[HSE06] Co2 V1 Zr3 (Fmm2): formation energy from the elements = 0.11 eV/atom
[SevenNet-0 (machine-learned potential)] Pb6S5Te (C2/m): formation energy from the elements = -0.51 eV/atom
[PBEsol] Ag1 S4 Sc1 Zr1 (Imma): formation energy from the elements = -1.44 eV/atom
[vdW-DF] Mg1 N1 Sc2 (R-3m): formation energy from the elements = -1.11 eV/atom
[PET-OMat-S (machine-learned potential)] Ga1 Ir1 Li1 Ta1 (F-43m): formation energy from the elements = -0.59 eV/atom
[PBEsol] N2 Ta1 V1 (Pmma): formation energy from the elements = -1.14 eV/atom
[MS0] Sc3Tl2InSe6 (C2/m): formation energy from the elements = -1.30 eV/atom
[MACE-MPA-0 (machine-learned potential)] Ag3 Cu1 Rh1 (Cm): formation energy from the elements = 0.18 eV/atom
[rVV10] Ge1 In1 Te3 (P-31m): formation energy from the elements = -0.16 eV/atom
[MS-B86bl] Ge1 Pb6 Sn5 (P3m1) (remark: doubtful: it includes the strain energy of another functional's geometry): formation energy from the elements = 0.18 eV/atom
[MACE-MPA-0 (machine-learned potential)] MnTlSn (I4mm): formation energy from the elements = 0.27 eV/atom
[r2SCAN] Ca2 Mg4 Pd1 Pt3 (Amm2): formation energy from the elements = -0.78 eV/atom
[r2SCAN] ordered Cd₀.₂Zn₀.₈O (I-4m2): formation energy from the elements = -1.52 eV/atom
[r2SCAN] Ti2C (Fd-3m): formation energy from the elements = -0.80 eV/atom
[PBEsol] Al1 As1 Ca1 O1 (P6₃mc): formation energy from the elements = -1.88 eV/atom
[LDA] ordered AgInSe₀.₅S₁.₅ (Pm) (remark: doubtful: it includes the strain energy of another functional's geometry): formation energy from the elements = -0.37 eV/atom
[HSE06] LiAg3HfSe4 (P-43m): formation energy from the elements = -0.82 eV/atom
[r²SCAN+D3(BJ)] S1 Se3 Sn1 Zr1 (Cm): formation energy from the elements = -1.08 eV/atom
[PBEsol] Cs1 Li1 Rb1 Sb1 (P2₁/m): formation energy from the elements = -0.47 eV/atom
[rVV10] C1 Hf2 N3 Nb2 (Pmm2) (remark: doubtful: it includes the strain energy of another functional's geometry): formation energy from the elements = -1.26 eV/atom
[HSE06] LaYO2 (R-3m): formation energy from the elements = -3.02 eV/atom
[HSE06] In1 La1 Mg1 Sr1 (F-43m) (remark: doubtful: it includes the strain energy of another functional's geometry): formation energy from the elements = -0.35 eV/atom
[LDA] calcium pyroniobate (Cmc2₁) (remark: doubtful: it includes the strain energy of another functional's geometry): formation energy from the elements = -3.21 eV/atom; vs experimental value: Ca2Nb2O7 (P21): formation enthalpy -3346 kJ/mol (298.15 K)
[RPA@r²SCAN] Al3 Pt2 (P-3m1): formation energy from the elements = -1.03 eV/atom; vs experimental value: formation enthalpy -475 kJ/mol (quoted from the de Boer and Pretorius compilations)
[MACE-MPA-0 (machine-learned potential)] Ge2 O6 Sn1 (Ima2): formation energy from the elements = -1.66 eV/atom
[SevenNet-l3i5 (machine-learned potential)] Ga1 Pb1 S1 (R-3m) (remark: doubtful: it includes the strain energy of another functional's geometry): formation energy from the elements = -0.31 eV/atom
[PET-OMat-S (machine-learned potential)] Ag1 In1 Mn1 Se3 (P1): formation energy from the elements = -0.42 eV/atom
[r²SCAN+D4] CuC₂NH₂Br (P-1) (remark: doubtful: it includes the strain energy of another functional's geometry): formation energy from the elements = -0.17 eV/atom
[optB88-vdW] Hf1 Pt1 Se6 Ti1 (P312): formation energy from the elements = -0.95 eV/atom
[RPA@r²SCAN] cubic perovskite barium metasilicate (Pm-3m): formation energy from the elements = -2.80 eV/atom; vs experimental value: BaSiO3 (P212121): formation enthalpy -1597 kJ/mol (298 K)
[MS2] Au3 Se2 Ta1 Te2 (Cmm2) (remark: doubtful: it includes the strain energy of another functional's geometry): formation energy from the elements = -0.23 eV/atom
[PBEsol] Cd5 Hg2 S6 Se1 (Imm2): formation energy from the elements = -0.51 eV/atom